Calculated properties

Crystal; Symmetry; Case; Method; Cell volume per atom [Å^3/atom]; experiment
CeCo2P2; I4/mmm; -; r²SCAN; 14.3; -
BaCaY2F10 (barium calcium yttrium fluoride); Cmc21, #36; -; r²SCAN+rVV10; 13.7; -
BaMg2AlSb3 (barium magnesium aluminum antimonide); C2/m, #12; -; r²SCAN+rVV10; 32.5; -
BeZnGa2As2Te2; P2221; -; r²SCAN; 24.2; -
Sc2TaS6; R-3; -; r²SCAN+D4; 21.2; -
Na2ZrCl6 (sodium zirconium chloride); P42/mnm, #136; -; r²SCAN+rVV10; 26.0; -
Ba-Cu-Al compound BaCu3Al2; Cmcm, #63; -; r²SCAN; 18.6; -
Ti2O; Cmcm; -; r²SCAN; 12.3; -
GeAs2Se; Pmc21, #26; -; optB86b-vdW; 23.4; -
AgIrO3 (silver iridium oxide); F-43m, #216; -; r²SCAN; 12.8; -
Ca-Cu-Ga compound Ca2Cu2Ga; Immm, #71; -; r²SCAN; 20.5; -
NaLiTe (sodium lithium telluride); Pnma, #62; -; r²SCAN+rVV10; 24.1; volume 25.07 Å³/atom (diffraction)
Bi2CoO3(SO4); Pbcm; -; r²SCAN+U+rVV10; 13.6; volume 13.82 Å³/atom (diffraction)
TiO7N2; Fdd2, #43; -; HSE; 11.8; -
Mg2MnTiN4 (magnesium manganese titanium nitride); P2/m, #10; -; GGA-PBEsol; 9.3; -
Rh5Pd2; R-3m; -; GGA-PBEsol; 13.8; -
Mn2Fe3Sb4 (manganese iron antimonide); P42/m, #84; -; r²SCAN; 20.0; -
anti-Ruddlesden–Popper Bi2Ca4O; -; -; r²SCAN+rVV10; 26.1; -
Pb2YNbO6 (lead yttrium niobium oxide); C2/c, #15; -; r²SCAN; 14.5; -
tetragonal Mn2Sb; P4/nmm; -; r²SCAN; 18.8; volume 18.17 Å³/atom (diffraction)
SrCaO2 (strontium calcium oxide); I41/amd, #141; -; r²SCAN; 15.5; -
Co3Rh4Ge; I4/mmm; no spin; r²SCAN; 12.4; -
Ca3Y2Hf7Al2Te5; I4/mmm; -; GGA-PBEsol; 24.6; -
Ca3Si4B12; Cmmm, #65; -; r²SCAN; 12.7; -